First-principles data

r2SCAN+rVV10 run on La5Ni3Ga2Si3BrF [R3m] finished: ⟨γ⟩_Wulff = 0.72 J m-2, dominant facet family's share of the equilibrium crystal shape (ECS) area = 61 %, equilibrium morphology flatness = 3.15, Wulff shape elongation = 1, ECS sphericity = 0.74, E_form (5 nm NP) = -1.049 eV per atom
r2SCAN run on CaTa2O4(111) [Cmcm] (remark: perhaps lowered by a distortion) finished: surface formation energy = 0.65 J m-2
r2SCAN run on MgNb2O6 [P-3] finished: heat of formation = -2.90 eV per atom; vs experiment: MgNb2O6 (Pbcn): formation enthalpy -2576 kJ/mol (powder, DSC heat of reaction of MgO with Nb2O5)
r2SCAN run on NiIrAs2Se2(010) [P2_1], spin polarisation off finished: surface formation energy = 0.82 J m-2
r2SCAN run on Zn4InAlAs2Se4 [C2] finished: volume = 23.8 Å³/atom
r2SCAN run on HfSnO4(311) [Pmmm] finished: surface formation energy = 1.67 J m-2
r2SCAN+rVV10 run on GdSc22AlTe12S24 [Pmm2] (remark: the magnetic order is undecided) finished: maximum magnetic moment on an individual atom = 6.95 Bohr magnetons, saturation magnetic polarisation J_s = 0.05 T, energy of the lowest non-ferromagnetic order relative to the ferromagnetic state = 0.0 meV per magnetic atom
r2SCAN run on BaCaCo2Si2 [Pmma] finished: elastic shear modulus = 24 GPa, elastic modulus = 57 GPa
PBEsol run on Ta6B4C5 [C2/m] finished: density ρ = 13.14 g/cm³, ΔE vs. competing phases = 102 meV/atom, D(E_F) = 0.24 per eV per atom
r2SCANh run on LiBa24N8F23 [Cm] (remark: the magnetic order is undecided) finished: maximum magnetic moment on an individual atom = 0.04 Bohr magnetons, saturation magnetic polarisation J_s = 0.02 T
r2SCAN+rVV10 run on Cs8(SH)4(SeH)3F [Pm] finished: elastic shear modulus = 9 GPa, elastic modulus = 22 GPa
r2SCAN+rVV10 run on Ca3La2Cu6 [R-3m] finished: elastic shear modulus = 12 GPa, elastic modulus = 33 GPa
r2SCAN+rVV10 run on CsPa3O2N4 [P-3m1] finished: calculated E_g (direct) = 2.01 eV
r2SCAN+rVV10 run on GeS2(110) [Ibam] finished: surface formation energy = 0.12 J m-2
r2SCAN run on TaNi12Ge3 [P4/mmm] finished: elastic shear modulus = 86 GPa, elastic modulus = 228 GPa
r2SCAN run on K2MgSn [P6_3/m] finished: volume = 40.0 Å³/atom
r2SCAN run on Hf6Rh7As3Te4(01-12) [R3] (remark: may be polar) finished: surface formation energy = 1.46 J m-2
r2SCAN run on Mn40Fe15Be [P1] finished: heat of formation = 0.09 eV per atom
HSE06 run on CrVO3 [R3c] finished: calculated band gap = 3.02 eV
r2SCAN run on Mo2C [I4_1/amd] finished: heat of formation = -0.06 eV per atom; vs experiment: Mo2C (phase not stated): formation enthalpy -10.9 kcal/mol (298 K)
HSE06 run on Bi2Fe4O9 [Pbam] finished: heat of formation = -1.56 eV per atom
r2SCAN run on AuSc23Se24S24 [P1] finished: density ρ = 4.14 g/cm³, ΔE vs. competing phases = 90 meV/atom, cohesion energy = 4.77 eV per atom
r2SCAN+rVV10 run on ScAl3Te6 [P-31c] finished: calculated E_g (direct) = 1.75 eV
r2SCAN+D4 run on V4Sb7Se17 [P1] finished: volume = 25.8 Å³/atom
r2SCAN run on KNa2CuGe3Si [Pmn2_1] finished: density ρ = 3.38 g/cm³, ΔE vs. competing phases = 25 meV/atom, cohesion energy = 3.07 eV per atom
r2SCAN run on GdNiSn2 [Pnma] (remark: the magnetic order is undecided) finished: net spin moment = 0.60 μ_B/atom
r2SCAN run on Be4GeS6 [I-42d], (110) surface finished: surface formation energy = 0.67 J m-2
r2SCAN run on Zr6CoAl2 [P-62m] (remark: the magnetic order is undecided) finished: maximum magnetic moment on an individual atom = 0.11 Bohr magnetons, saturation magnetic polarisation J_s = 0.08 T, magnitude of the spin polarization at the Fermi level = 12 %, energy of the lowest non-ferromagnetic order relative to the ferromagnetic state = 2 meV per magnetic atom
r2SCAN+rVV10 run on Rb2BeSiTe2Se2 [Fdd2] finished: net spin moment = 0.00 μ_B/atom
HSE06 run on Ni3GaSb [Pnma] finished: volume = 13.9 Å³/atom
optB86b-vdW run on Cs2LiAlAs2 [Cmce] finished: net spin moment = 0.00 μ_B/atom
G0W0@r2SCAN (with r2SCAN's spin-orbit coupling added) run on RbIn4As3S2 [P-4m2] finished: smallest direct bandgap in single-shot GW (G₀W₀) with spin–orbit effects = 1.07 eV, calculated ΔE_g (direct minus fundamental, SOC-corrected G0W0) = 0.00 eV